First-principles data

HSE06 run on Ba2LaRuO6 (barium lanthanum ruthenium oxide) (R-3, No. 148) finished: max. atomic spin moment ms = 2.195 Bohr magnetons [experimental value: Ba2LaRuO6 (P-1): ordered moment = 1.96 μB (powder, for Ru, neutron diffraction)]